Simulation summary

| compound | space group | system | functional | remark | result | experimental value |
|---|---|---|---|---|---|---|
| Ti2MoNbC4 | P4mm, No. 99 | - | LDA | doubtful: it includes the strain energy of another functional's geometry | formation energy -0.68 eV/atom | - |
| Hf2Sn | I4/mmm | on the lattice of Ti2Sn | rSCAN | - | density of states within about 0.2 eV of the Fermi level 0.389 states/eV per atom; mean Fermi velocity 3.740 10⁵ m/s | - |
| chalcostibite CuSbS2 | Pnma | -0.8% biaxial strain in the (001) plane | r2SCAN | - | computed smallest direct gap 1.054 eV | unstrained CuSbS2 (Pnma): smallest direct gap 1.6 eV (300 K, optical absorption) |
| Ir4Bi4Se3S | R3, No. 146 | - | PET-OMAD-S (machine-learned potential) | - | formation energy -0.28 eV/atom | - |
| PdSn2 | I4/mcm, No. 140 | - | HSE06 | - | computed band gap 0.00 eV | PdSn2 (I41/acd): band gap 0 eV (a metal, no gap) |
| Si4CGe3 | P3m1, No. 156 | - | PBEsol | - | lowest optical phonon at the zone centre (negative if imaginary) 58.16 cm⁻¹ | - |
| Li3AuSe2 | R-3c, No. 167 | - | MS2 | - | computed band gap 2.52 eV | - |
| Mg2Sc2MoWO8 | C2/m, No. 12 | - | HSE06 | not the ground state | shortest distance from O to its first shell of neighbours 1.961 Å; longest distance from O to its first shell of neighbours 2.140 Å | - |
| CaMgLa2 | Fm-3m | - | HSE06 | - | volume 35.5 Å³/atom | - |
| Sc2SrSnO6 | R3, No. 146 | - | PBEsol | doubtful | hole mass (harmonic mean over directions) 2.324 m_e | - |
| PtPd2 | Cmcm, No. 63 | - | HSE03 | doubtful: it relaxed to a cell whose proportions differ from the given one's by over 8% | computed band gap 0.00 eV | - |
| CuSiSO2 | Pmc21, No. 26 | at 4 GPa | PBEsol+D3 | - | density of states within about 0.2 eV of the Fermi level 0.439 states/eV per atom | - |